Task: estimate the GGA-PBEsol result for W₂MoSi₆ (space group C222, orthorhombic) (at 2.5 GPa).
Answer: longest W bond length in the first coordination shell 2.653 angstrom and volumetric change -1.062 %

Q: What does GGA-PBEsol give for InAlP₂ (space group P-4m2, tetragonal)?
A: The average volume per atom is 22.8 A^3/atom.

Task: estimate the r²SCAN result for SrLuMn₄O₇ (space group Cc, monoclinic).
Answer: largest single-site spin moment (m_max) 4.420 Bohr magnetons

Task: estimate the GGA-PBE result for InGaO₃ (space group Cm, monoclinic) (-3% biaxial strain in the (100) plane).
Answer: lattice parameter a 13.12 angstrom, b 3.129 angstrom, unit cell dimension c 6.254 angstrom, density 6.204 g/cc, average nearest-neighbor distance 1.965 angstrom and shortest Ga–X distance (X in the first shell) 1.895 angstrom

Q: What does GGA-PBEsol give for Sn₃Pb₂Si (space group P3m1, trigonal)?
A: The DOS within ~0.2 eV of EF is 0.164 states/eV per atom.

Q: What does DFT-LDA give for Co2Ni2SiGe3 (space group Pm) (-3% uniaxial strain along [010])?
A: The average volume per atom is 12.1 A^3/atom.

Q: What does GGA-PBEsol give for VNbC₂ (space group P-6m2, hexagonal)?
A: The lattice parameter a is 3.027 angstrom, the unit cell dimension c is 4.970 angstrom, the density is 7.066 g/cc, the average nearest-neighbor distance is 2.114 angstrom, the shortest V–X distance (X in the first shell) is 2.082 angstrom and the longest V bond length in the first coordination shell is 2.082 angstrom.

Q: What does revPBE give for BaCo₂SbAsO₈ (space group R3, rhombohedral)?
A: The heat of formation is -1.28 eV atom⁻¹.

Q: What does revPBE give for ZrHf₂C₃ (space group P-3m1, trigonal) (remark: doubtful: it includes the strain energy of another functional's geometry)?
A: The heat of formation is -0.97 eV atom⁻¹.

Q: What does GGA-PBEsol give for Mn₃AgN (space group P-4m2, tetragonal)?
A: The average volume per atom is 11.6 A^3/atom.
In experiments on Mn3AgN (Pm-3m), the volume is 12.99 Å³/atom (diffraction).

Task: estimate the GGA-PBEsol result for ScInGa2O6 (space group P-3m1) (-1% biaxial strain in the (0001) plane).
Answer: calculated VBM–CBM gap 2.20 eV

Task: estimate the r²SCAN result for Li2CdSn (space group P-6m2).
Answer: heat of formation 0.04 eV atom⁻¹

Task: estimate the PBE+D3(BJ) result for In₂SeS (space group P-6m2, hexagonal).
Answer: average nearest-neighbor distance 2.598 angstrom, lattice parameter a 3.960 angstrom and average In-site bond length (4 nearest neighbors) 2.647 angstrom

Task: estimate the PET-MAD-S 1.6 (machine-learned potential) result for MoIn₂B₂ (space group Imm2, orthorhombic).
Answer: arithmetic mean of the Voigt and Reuss shear moduli 44.12 GPa, Hill-averaged Young's modulus 115.9 GPa, Hill-averaged Poisson ratio 0.314, longitudinal wave velocity of the polycrystalline aggregate 4.684 km s⁻¹, S-wave velocity of the polycrystalline material 2.441 km s⁻¹ and ΘD (elastic) 325.6 K

Task: estimate the HSE06@PBE result for Mg₂Cd₃Zn₃O₈ (space group P3m1, trigonal).
Answer: calculated minimum vertical band gap 1.691 eV

Q: What does mBJ give for Os₄GeSi₃ (space group R3, rhombohedral) (+3% biaxial strain in the (11-20) plane, other dimensions held) (remark: doubtful)?
A: The electron band mass is 1.50 mₑ.